Computed values

* Pb2OSe (space group I-42d): r2SCAN meta-GGA formation energy -0.69 eV/atom
* rock-salt YSb (space group Fm-3m): PET-OMAD-S (machine-learned potential) bulk modulus 66 GPa [experiment: bulk modulus 58 GPa (synchrotron powder X-ray diffraction under pressure)]
* SrFe2F6 (space group P-31m): DFT (PBEsol) volume 14.2 Å³/atom
* NiPt3Al8 (space group Pm-3m): MS-B86bl formation energy -0.80 eV/atom
* Fe2Zn2OSe3 (space group C222): DFT (PBEsol) density 5.697 g/cm³, mean distance to the nearest neighbour 2.221 Å, lattice constant a 5.145 Å, lattice constant b 5.164 Å, lattice constant c 10.87 Å, mean distance from the Se site to its 4 nearest neighbours 2.367 Å
* VRh2Ga (space group Fm-3m): r2SCAN+SOC magnetic moment 0.49 μB/atom
* zinc-blende AlP, [110], [001] shear strain component = +4.5%: r2SCAN+D3(BJ)-ATM (remark: without LO-TO splitting) highest zone-center phonon 450 cm-1 [experiment: unstrained AlP (zincblende, F-43m): zone-centre TO phonon 439.4 cm⁻¹ (single crystal)]
* TiRh2In (space group Fm-3m): DFT (PBEsol) density of states within about 0.2 eV of the Fermi level 0.928 states/eV per atom, mean Fermi velocity 2.478 10⁵ m/s
* Al2AsSb (space group P3m1), -2.4% biaxial strain in the (10-10) plane: GW (G₀W₀@PBE) calculated smallest direct gap 0.921 eV
* Sc2YGaN4 (space group R3m), in the unit cell of Sc2InGaN4: DFT (PBEsol) static dielectric constant 46.2
* Cs2GeCl5I (space group I4mm), under biaxial strain of +1.5% in the (110) plane: r2SCAN meta-GGA lowest optical phonon at the zone centre (negative if imaginary) 32.35 cm⁻¹, mean electronic relative permittivity 2.987, long-wavelength refractive index (mean over directions) 1.728
* ScRuCo2C (space group P4/mmm), under biaxial strain of +2% in the (001) plane: HSE06 hybrid DFT (remark: doubtful; without LO-TO splitting) highest zone-center phonon 599 cm-1
* Fe4RuIrAl6 (space group I4/mmm): r2SCAN meta-GGA (remark: doubtful: the cell and its end members may not have kept one structure) energy of mixing from Fe2IrAl3 and Fe2RuAl3 in the P4/mmm structure -18.73 meV/atom
* DyAg3Ga2 (space group P6/mmm): LDA+U (remark: doubtful: the cells may be in different spin or electronic states, so their differences needn't come from the stated change) magnetic moment 0.70 μB/atom
* Cu2ZnSiS2Te2 (space group Fmm2): DFT-LDA bulk modulus 75 GPa
* AgSbS2 (space group Pnma): r2SCAN+D3(BJ) volume 23.2 Å³/atom [experiment: AgSbS2 (C2/c): volume 23.17 Å³/atom (diffraction)]
* Rh10SnPb (space group C2/m), +2% [100] uniaxial strain, lateral dimensions fixed: PET-OMat-S (machine-learned potential) (remark: without LO-TO splitting) highest zone-center phonon 203 cm-1
* Sn3Ge5 (space group P-43m): GFN1-xTB (tight binding) volume 27.1 Å³/atom
* CaAl2B2O7 (space group R32), at p = 4 GPa: r2SCAN+D4 (remark: without LO-TO splitting) highest zone-center phonon 1320 cm-1
* Ba4PBr5 (space group Immm): PET-OMat-S (machine-learned potential) formation energy -2.06 eV/atom
* HfZrV2Si2 (space group I4mm): r2SCAN meta-GGA formation energy -0.78 eV/atom
* SnGe3Se4 (space group Pm): N12-SX calculated smallest direct gap 1.446 eV
* SrSn2Sb2 (space group R-3m), in the unit cell of SrAl2Sb2: r2SCAN meta-GGA density of states within about 0.2 eV of the Fermi level 0.310 states/eV per atom
* Al4PAsSb2 (space group P-4m2): DFT (PBEsol) elastic constant C13 48.44 GPa, elastic constant C33 95.44 GPa, elastic constant C44 43.59 GPa, Poisson's ratio (Hill average) 0.273, Vickers hardness (empirical estimate) 5.219 GPa, longitudinal speed of sound in a polycrystal 5.415 km/s